Calculated properties

compound & symmetry & case & functional & remark & result & observed \\
\hline
SrGe2O5 & C2/c & (100) surface, ending in O over O and SrGe2O & DFT-r2SCAN & - & surface energy 0.5 J/m² & - \\
Cu2GeMgSe4 & No. 121 & (101) face, terminated by Se over Ge, from the bulk band edges & DFT-HSE06 & - & ionization energy 5.9 eV & - \\
wurtzite beryllium telluride & No. 186 & Ga-for-Be substitution, in the growth environment that most promotes this defect & r²SCAN with HSE06 band edges & - & formation energy with Fermi level in mid gap 1.15 eV & - \\
Al(OH)2I·2H2O & No. 15 & (010) face, terminated by 2 H over 2 O & r²SCAN+rVV10 & - & filled surface states above valence top 0.66 eV; empty surface states below conduction bottom 0.10 eV; tensile surface stress averaged over directions 0.3 N/m & - \\
Ca2O8Se3 & No. 2 & H interstitial & DFT-HSE06 & - & transition level above valence band (+1/-1) 3.18 eV; transition level below conduction band (+1/-1) 1.74 eV & - \\
Cr2MgSe4 & No. 227 & (100) face, terminated by half a plane of Mg over 2 Se & DFT-r2SCAN & - & mean surface energy 0.63 J/m²; filled surface states above valence top 0.45 eV; empty surface states below conduction bottom 0.15 eV; mean tensile surface stress averaged over directions 0.8 N/m & - \\
orthorhombic copper niobate & - & - & DFT-r2SCAN & - & volume 11 Å³ per atom & volume 11.26 Å³/atom (diffraction) \\
O13Sr2Ti6 & No. 12 & (100) face, terminated by O over Sr, from the bulk band edges & DFT-HSE06 & - & ionization energy 4.6 eV & - \\
o'-P2O5 & Pnma & interstitial H, in the growth that favours it most & r²SCAN+rVV10 with HSE06 band edges & - & formation energy with Fermi level in mid gap 1.20 eV & - \\
H6HfK2 & No. 189 & Al-for-Hf substitution & r²SCAN with HSE06 band edges & - & zero phonon line (hole capture at charge -1) 2.61 eV; relaxation energy (hole capture at charge -1) 1.12 eV; mean phonon energy (hole capture at charge -1) 72 meV; lower bound on the Huang Rhys factor (hole capture at charge -1) 15.7; classical barrier to nonradiative capture (hole capture at charge -1) 0.49 eV; emission peak if radiative (hole capture at charge -1) 1.48 eV & - \\
Al2Mg2Se5 & No. 164 & Li-for-Mg substitution & r²SCAN+rVV10 with HSE06 band edges & further charges may be stable & unpaired electrons (charge 0) 1; unpaired electrons (charge -1) 0.00 & - \\
ordered Hg0.75Cd0.25Te & No. 215 & (110) face, terminated by Hg2Te2 over HgCdTe2 and, on the other side, terminated by HgCdTe2 over Hg2Te2 & r²SCAN+rVV10 & - & mean surface energy 0.29 J/m²; mean tensile surface stress averaged over directions 0.3 N/m & - \\